Calculated properties

Ti-V-Zn compound Ti5VZn4 [P4/mmm]; r2SCAN; volume: 15.4 Å³/atom
Nb-Pd-Al compound NbPdAl [I4mm]; r2SCAN; volume: 15.5 Å³/atom
CeInGa2I6 (cerium indium gallium iodide) [R3]; r2SCAN+U; volume: 44.1 Å³/atom
Sc-Ru-In compound ScRu2In [Fm-3m]; r2SCAN; volume: 16.4 Å³/atom
Rb2CuScBr6 (rubidium copper scandium bromide) [Fm-3m]; r2SCAN+rVV10; volume: 29.3 Å³/atom
Pd-Au-Zn-Al compound PdAuZnAl [F-43m]; r2SCAN; volume: 14.8 Å³/atom
Ag3Sn4 [C2/m]; r2SCAN; volume: 23.4 Å³/atom
Ba2Pd6PtGe (barium palladium platinum germanide) [C2/m]; r2SCAN; volume: 21.8 Å³/atom
Mn5WP6O24 [P1]; r2SCAN+U; volume: 12.7 Å³/atom
AlInZnTe3Se [P1]; r2SCAN+rVV10; volume: 30.2 Å³/atom
Y3SeBr7 [P3m1]; r2SCAN+rVV10; volume: 33.0 Å³/atom
LiTlMoBr6 (lithium thallium molybdenum bromide) [P-3]; r2SCAN+U+rVV10; volume: 29.1 Å³/atom
CsCaYBr6 (cesium calcium yttrium bromide) [P-31c]; r2SCAN+rVV10; volume: 40.3 Å³/atom
PbFePtO6 (lead iron platinum oxide) [P-3]; r2SCAN; volume: 12.1 Å³/atom
TaK2I2Br4 [P-1]; r2SCAN+rVV10; volume: 34.0 Å³/atom
SmPdHg [P-62m]; r2SCAN; volume: 22.1 Å³/atom; vs experiment: volume 21.73 Å³/atom (diffraction)
CaBa2O2I2 [I4/mmm]; r2SCAN+rVV10; volume: 26.8 Å³/atom
C2H8Fe2N8O7S4 [P-1]; r2SCAN+rVV10; volume: 12.3 Å³/atom; vs experiment: volume 12.80 Å³/atom (100 K, diffraction)
TlHgAuTe2 (thallium mercury gold telluride) [P2/c]; r2SCAN+rVV10; volume: 31.4 Å³/atom
K2ZnN4H8 [P21/c]; r2SCAN; volume: 10.8 Å³/atom
Ru-Ga compound Ru2Ga13 [P-1]; r2SCAN; volume: 16.7 Å³/atom
Cu-Zn-Ga compound CuZnGa2 [P21/m]; r2SCAN; volume: 15.3 Å³/atom
CsCl4F [C2/m]; r2SCAN+rVV10; volume: 32.1 Å³/atom
Ni2SrTeO6 [R3]; r2SCAN+U; volume: 11.8 Å³/atom